1. Hf3Nb2Ga3 (P63/mcm): LDA unit-cell edge length a 7.778 Å, lattice constant c 5.341 Å, mass density 11.04 g/cc, nearest-neighbor distance averaged over all atoms 2.691 Å [experiment: a = 7.879, c = 5.447 Å (diffraction)]
2. monoclinic CdMn₂Te₄Zn (Cm): PBEsol minimum first-shell distance around Cd 2.806 Å, maximum distance from Cd to its first-shell neighbors 2.813 Å
3. ε-gallium selenide, +2.4% uniaxial strain along [11-20]: PET-OMAD-S+D3(BJ) (machine-learned potential) E_strain 3.292 meV atom⁻¹, uniaxial stress σ (positive in tension) 1.914 GPa
4. Mg5Se2Te3 (R3m): PET-MAD-S 1.6 (machine-learned potential) K_0 39 GPa